Simulation summary

| crystal | theory | calculated band gap [eV] | experiment |
|---|---|---|---|
| NbFeSb half-Heusler | rev-vdW-DF2 | 0.55 | band gap 0.51 eV (at an unstated temperature, from high-temperature transport measurements) |